DFT results

With DFT (LDA), we obtain for Sc<sub>4</sub>BiSe<sub>3</sub> (No. 47) (remark: doubtful: it includes the strain energy of another functional's geometry) an enthalpy of formation of -1.48 eV atom⁻¹.
Calculations on Sc<sub>2</sub>BiSbO<sub>8</sub> (No. 65) with DFT-PBEsol yield an enthalpy of formation of -2.25 eV atom⁻¹.
Calculations on beta1-potassium hexafluorouranate(IV) with DFT-HSE06 yield an enthalpy of formation of -3.65 eV atom⁻¹.
With DFT-r2SCAN, we obtain for Ti<sub>5</sub>W (No. 38) an enthalpy of formation of 0.07 eV atom⁻¹.
With vdW-DF-C09, we obtain for VSn<sub>2</sub>Se<sub>6</sub> (No. 12) (remark: doubtful: it includes the strain energy of another functional's geometry) an enthalpy of formation of -0.44 eV atom⁻¹.
Calculations on Ga<sub>8</sub>TeSe<sub>4</sub>S<sub>3</sub> (No. 156) with rev-vdW-DF2 yield an enthalpy of formation of -0.57 eV atom⁻¹.
Calculations on Cs2GeTe2 (Ibam) with PET-OMAD-S+D3(BJ) (machine-learned potential) yield an enthalpy of formation of -0.67 eV atom⁻¹.
With MACE-MPA-0 (machine-learned potential), we obtain for BaAu<sub>3</sub>Cu<sub>2</sub> (No. 191) an enthalpy of formation of -0.32 eV atom⁻¹.
Calculations on Cd<sub>2</sub>GeSe<sub>4</sub> (No. 40) with DFT (LDA) (remark: doubtful: it includes the strain energy of another functional's geometry) yield an enthalpy of formation of -0.29 eV atom⁻¹.
With mBEEF, we obtain for CsVSe<sub>2</sub> (No. 15) (spins ferromagnetic) (remark: doubtful: it includes the strain energy of another functional's geometry) an enthalpy of formation of -1.11 eV atom⁻¹.
With PET-OMat-S (machine-learned potential), we obtain for Lu<sub>2</sub>TeS (No. 160) an enthalpy of formation of -1.53 eV atom⁻¹.
With DFT-PBEsol, we obtain for CsNa<sub>2</sub>As (No. 166) an enthalpy of formation of -0.34 eV atom⁻¹.
With SCAN+rVV10, we obtain for MgMn2SSe2 (Imm2) (remark: not the ground state; doubtful: it includes the strain energy of another functional's geometry) an enthalpy of formation of -1.07 eV atom⁻¹.
With PET-OMat-S (machine-learned potential), we obtain for La<sub>3</sub>PdGa<sub>5</sub> (No. 189) an enthalpy of formation of -0.68 eV atom⁻¹.
With RPA@PBEsol, we obtain for Ni3In (I4/mmm) (remark: doubtful: it includes the strain energy of another functional's geometry) an enthalpy of formation of -0.09 eV atom⁻¹. In the lab, Ni3In (P63/mmc) shows a formation enthalpy of -46.93 kJ/mol (298.15 K, experimental value quoted from Schmid).
Calculations on Sr2PtPdPb4 (Amm2) with MS1 (remark: doubtful: it includes the strain energy of another functional's geometry) yield an enthalpy of formation of -0.60 eV atom⁻¹.
With DFT-HSE06, we obtain for MgGe<sub>6</sub> (No. 63) (remark: doubtful: it relaxed to a cell whose proportions differ from the given one's by over 8%) an enthalpy of formation of 0.17 eV atom⁻¹.
With DFT-PBEsol, we obtain for CaTiF<sub>5</sub> (No. 71) (remark: not the ground state; doubtful: it relaxed to a cell whose proportions differ from the given one's by over 8%) an enthalpy of formation of -3.56 eV atom⁻¹.
Calculations on Co<sub>2</sub>Pt<sub>5</sub>Ir<sub>3</sub>Si<sub>5</sub> (No. 160) with r2SCAN+rVV10 (remark: doubtful: it includes the strain energy of another functional's geometry) yield an enthalpy of formation of -0.03 eV atom⁻¹.
Calculations on ScZr<sub>4</sub>TiGe<sub>4</sub> (No. 83) with rMS-RPBEl (remark: doubtful: it includes the strain energy of another functional's geometry) yield an enthalpy of formation of -0.85 eV atom⁻¹.
Calculations on LaYMn2CSi2 (Cm) with RPA@r2SCAN yield an enthalpy of formation of -0.57 eV atom⁻¹.
With DFT-HSE06, we obtain for SrAg2S2 (C2/c) an enthalpy of formation of -0.97 eV atom⁻¹.
Calculations on Ge<sub>2</sub>H<sub>6</sub>O<sub>2</sub>S (No. 63) with rVV10 yield an enthalpy of formation of -0.17 eV atom⁻¹.
Calculations on Zn<sub>2</sub>TlAlCl<sub>4</sub> (No. 8) with SCAN+rVV10 (remark: doubtful: it includes the strain energy of another functional's geometry) yield an enthalpy of formation of -0.97 eV atom⁻¹.
With DFT-HSE06, we obtain for CaTaNbRu3 (I4/mmm) (remark: doubtful: it includes the strain energy of another functional's geometry) an enthalpy of formation of -0.39 eV atom⁻¹.
With vdW-DF2, we obtain for TiReSe<sub>2</sub>Te<sub>2</sub> (No. 12) an enthalpy of formation of -0.39 eV atom⁻¹.
With DFT-r2SCAN, we obtain for Sc<sub>2</sub>Rh<sub>4</sub>Pd<sub>2</sub>B (No. 139) an enthalpy of formation of -0.81 eV atom⁻¹.
With DFT (LDA), we obtain for Pb4H6Cl10Si4 (P-1) (remark: doubtful: it includes the strain energy of another functional's geometry) an enthalpy of formation of -0.49 eV atom⁻¹.
Calculations on SrZn<sub>2</sub>Au<sub>2</sub>Al<sub>2</sub> (No. 166) with rev-vdW-DF2 yield an enthalpy of formation of -0.40 eV atom⁻¹.
Calculations on V<sub>2</sub>AlC (vanadium aluminium carbide) (No. 160) with PET-OMat-S (machine-learned potential) yield an enthalpy of formation of -0.54 eV atom⁻¹. In experiments on V2AlC (P63/mmc), the formation enthalpy is -188.3 kJ/mol (298 K, from measured equilibrium temperature).
Calculations on ZrNb<sub>2</sub>Si<sub>2</sub>C<sub>5</sub> (No. 156) (P3m1 order with 30% unlike pairs) with BEEF-vdW (remark: doubtful: it includes the strain energy of another functional's geometry) yield an enthalpy of formation of 0.01 eV atom⁻¹.
With AM05, we obtain for Cs<sub>2</sub>HgS<sub>2</sub> (No. 12) (remark: doubtful: it includes the strain energy of another functional's geometry) an enthalpy of formation of -0.95 eV atom⁻¹.